Computed values

Experiment gives MgS (Fm-3m) at ambient pressure a highest zone-centre phonon of 240 cm⁻¹ (infrared spectroscopy). r2SCAN+D3(BJ)-ATM gives rock-salt MgS (space group Fm-3m) (at 2.5 GPa) (remark: without LO-TO splitting) a highest optical phonon frequency at Γ of 267 cm⁻¹.
GGA-PBE predicts that LaYAl2O6 (space group R32) (remark: doubtful) has a hole conductivity effective mass (directional harmonic mean) of 1.013 m0.
PET-OMat-S+D3(BJ) (machine-learned potential) predicts that ordered AlP₀.₆As₀.₄ (space group No. 119) (-0.75% (110) biaxial strain) has a total energy per atom referenced to zero strain of 0.895 meV per atom and an average in-plane normal stress (+ tensile, − compressive) of -0.902 GPa.
PW91 predicts that Co₄NiAl₅ (space group No. 83) (remark: doubtful: it includes the strain energy of another functional's geometry) has an enthalpy of formation of -0.59 eV atom⁻¹.
LDA gives MoReS₂Se₂ (space group No. 156) an atomic volume of 17.8 Å3/atom.
Measurements on Ga0.5Al0.5Sb (alloy, F-43m) find a Knoop hardness of 335 kgf/mm², or 3.29 GPa (polycrystal). GGA-PBEsol predicts that ordered Ga₀.₅Al₀.₅Sb (space group No. 115) has an elastic constant C33 of 80.46 GPa, an elastic constant C44 of 37.87 GPa, a polycrystalline Poisson's ratio ν (Hill average) of 0.262, an empirically estimated Vickers hardness of 4.538 GPa, a longitudinal wave speed cL in a polycrystal of 4.370 km s⁻¹ and a transverse elastic wave velocity in the polycrystal of 2.482 km s⁻¹.
GGA-PBEsol predicts that HgS (space group P3121) (at 1 GPa) has a density of states N(E) averaged over approximately EF ± 0.2 eV of 0.381 states/eV per atom.
AM05 predicts that InF₃ (space group No. 167) (pressurized to 5 GPa) has a lowest q = 0 optical phonon frequency ν_opt (minus sign if imaginary) of 85.51 cm⁻¹.